DFT results

formula  space group  theory  result  observed
Ba2ThS6  P4_2/nmc, tetragonal  r²SCAN  r2SCAN band gap without spin-orbit coupling 1.54 eV  band gap = 2.46 eV (optical measurement)
Li4CuTeO6  C2, monoclinic  r2SCAN+U  average volume per atom 9.3 A^3/atom  -